Calculated properties

formula; symmetry; system; experimental value; theory; volume [Å^3/atom]
AcRbGeSe4; P21; -; -; r2SCAN+rVV10; 31.6
gadolinium trichloride; P63/mmc; -; GdCl3 (P63/m): volume = 24.09 Å³/atom (diffraction); DFT (r2SCAN); 22.6
disodium metasilicate; Cmc21; -; volume = 12.58 Å³/atom (diffraction); r2SCANh; 12.7
Na2C2; P63/mmc; -; Na2C2 (I41/acd): volume = 17.13 Å³/atom (diffraction); DFT (r2SCAN); 16.4
protactinium metal; I4/mmm; without spin polarization; Pa (I4/mmm): volume = 24.94 Å³/atom (diffraction); DFT (r2SCAN); 24.5
Sn2Ni2La; I4/mmm; -; -; DFT (r2SCAN); 20.8
Na3MgO5P; Pna21; -; -; DFT (r2SCAN); 13.1
Rb2Fe3Te4; P2; -; -; r2SCAN+rVV10; 29.8